Calculated properties

HgGa2S2Se2 in C2, at p = 1 GPa / GW (G0W0@r2SCAN) / calculated band-gap energy: 2.43 eV
KBa2O6At in R-3 / HSE06 / c44: 8.97 GPa
In2Ga2SSe3 in Pm / HSE06+D3(BJ) / ΔE_f: -0.65 eV atom⁻¹
CrRh in Pmma, at 4 GPa / LDA / mean density of states in a window of roughly ±0.2 eV centred on E_F: 1.004 states/eV per atom / mean carrier speed at the Fermi energy: 3.510 10⁵ m/s
Li4Ge4As3P in R3m / PET-OMat-S (machine-learned potential) / isotropic shear modulus μ (Hill approximation): 22.67 GPa / Young's modulus (Voigt–Reuss–Hill average): 55.38 GPa / c11: 90.88 GPa / c12: 18.95 GPa / c13: 17.58 GPa / c33: 36.11 GPa
K2GeCl6 in I4/m, +1.5% shear strain between [100] and [001] / PBEsol / static k value: 7.7
orthorhombic silicon(IV) sulfide, -2.25% uniaxial deformation along [010] / PBEsol+D3(BJ) (remark: doubtful: it relaxed to a cell whose proportions differ from the given one's by over 8%) / V/N: 21.9 A^3/atom; vs experiment: unstrained SiS2 (Ibam): volume = 24.65 Å³/atom (diffraction)
chalcopyrite cadmium silicon diarsenide / r2SCAN / bulk modulus B: 69 GPa
Sc3AlPb in Pm-3m / LDA / V/N: 24.8 A^3/atom
antiperovskite Mn3InN in Pm-3m / r2SCAN (remark: without LO-TO splitting) / highest Γ-point phonon frequency: 540 cm⁻¹
BTe in Fmm2 / rVV10 / lowest zone-center optical phonon frequency (negative if imaginary): 82.63 cm⁻¹
In2B2AsBi3 in C2 / r2SCAN / ΔE_f: 0.33 eV atom⁻¹